Calculated properties

| crystal | symmetry | case | theory | remark | highest-frequency Γ mode without LO–TO splitting [cm⁻¹] | measured |
|---|---|---|---|---|---|---|
| trigonal Al₂Ta₃Ti₃C₄ | P3̄m1 | - | MACE-MPA-0 (machine-learned potential) | without LO-TO splitting | 664 | - |
| tetragonal Li₂ClF | P4/mmm | -1.5% uniaxial strain along [100] | PET-OMAD-S (machine-learned potential) | without LO-TO splitting | 495 | - |
| hexagonal MoSeTe | P6̄m2 | +2.4% biaxial strain in the (0001) plane | DFT (LDA) | without LO-TO splitting | 325 | - |
| ZnHgSeTe | Pmm2 | - | DFT-PBE | without LO-TO splitting | 172 | - |
| trigonal NaCs₂I₃ | P3̄m1 | - | DFT-PBEsol | without LO-TO splitting | 129 | - |
| cubic GaOsCa₂O₆ | Fm3̄m | - | DFT-PBEsol | not the ground state; without LO-TO splitting | 888 | - |
| orthorhombic NiSi | Pmmn | +3.6% biaxial strain in the (010) plane | SevenNet-0 (machine-learned potential) | doubtful: it relaxed to a cell whose proportions differ from the given one's by over 8%; without LO-TO splitting | 370 | NiSi (Pnma): highest zone-centre phonon = 398 cm⁻¹ (film, Raman scattering at room temperature) |
| hexagonal MoZrS₄ | P6̄m2 | - | PBE+D3(BJ) | without LO-TO splitting | 426 | - |
| orthorhombic Au₂RbTlO₄ | Amm2 | - | MACE-MPA-0+D3(BJ) (machine-learned potential) | doubtful: it relaxed to a cell whose proportions differ from the given one's by over 8%; without LO-TO splitting | 561 | - |
| wurtzite CdTe | - | +1% uniaxial strain along [1-100] | DFT-PBE | without LO-TO splitting | 138 | unstrained CdTe (F-43m): highest zone-centre phonon = 141 cm⁻¹ (Raman scattering) |
| NbP | I41md | -0.5% biaxial strain in the (001) plane | PET-OMat-S (machine-learned potential) | without LO-TO splitting | 371 | unstrained NbP (I41md): highest zone-centre phonon = 391 cm⁻¹ (single crystal, Raman at room temperature) |
| monoclinic NbScP₂I₂ | Pm | - | PBE+D3(BJ) | without LO-TO splitting | 406 | - |
| D022 Al₃Ta | I4/mmm | +1% uniaxial strain along [001] | DFT-PBE | without LO-TO splitting | 350 | - |
| cubic BiK₃ | Fm3̄m | +1% uniaxial strain along [110] | DFT-r2SCAN | without LO-TO splitting | 113 | - |
| rocksalt TiN | Fm3̄m | +2% uniaxial strain along [001] | GFN1-xTB (tight binding) | without LO-TO splitting | 302 | - |
| SnPb2S3 | Immm | +3% biaxial strain in the (001) plane | DFT-PBE | without LO-TO splitting | 198 | - |
| RbCdF3 | Pm-3m | on the lattice of RbZnF3 | vdW-DF | without LO-TO splitting | 593 | - |
| cubic AuZr₃ | Pm3̄n | on the lattice of Ta3Au | PET-OMat-S (machine-learned potential) | without LO-TO splitting | 260 | - |
| cubic MoLaZnTlO₆ | F4̄3m | - | PET-OMat-S (machine-learned potential) | without LO-TO splitting | 771 | - |
| Ca2OsH6 | Fm-3m | on the lattice of Sr2OsH6 | DFT-PBEsol | without LO-TO splitting | 1897 | - |
| tetragonal In₃Cu | P4/mmm | - | DFT-PBE | without LO-TO splitting | 120 | - |
| rhombohedral PtCo₃Si₄ | R3 | - | MACE-MPA-0 (machine-learned potential) | without LO-TO splitting | 377 | - |
| BiRuSc2O6 | R3 | - | SevenNet-l3i5 (machine-learned potential) | without LO-TO splitting | 553 | - |
| tetragonal TiH₂ | - | +0.8% biaxial strain in the (001) plane | vdW-DF2 | without LO-TO splitting | 1350 | - |
| Zr2N2S | P63/mmc | +0.75% shear strain between [1-100] and [11-20] | DFT-r2SCAN | without LO-TO splitting | 647 | - |
| zincblende BiGa | - | - | RPBE | without LO-TO splitting | 162 | - |
| trigonal Sr₃SiSe | P3m1 | at 1 GPa | DFT-PBE | without LO-TO splitting | 267 | - |
| GaB5N4P2 | Amm2 | - | GFN1-xTB (tight binding) | without LO-TO splitting | 1353 | - |
| rhombohedral MoZrSi₂ | R3̄m | - | PET-MAD-S 1.6 (machine-learned potential) | without LO-TO splitting | 365 | - |
| tetragonal ZrHfO₄ | P4̄m2 | - | DFT-r2SCAN | without LO-TO splitting | 666 | - |
| trigonal AlSc₂N₃ | P3̄m1 | - | DFT-r2SCAN | without LO-TO splitting | 718 | - |
| Na2TlIn | F-43m | - | PET-OMat-S (machine-learned potential) | without LO-TO splitting | 150 | - |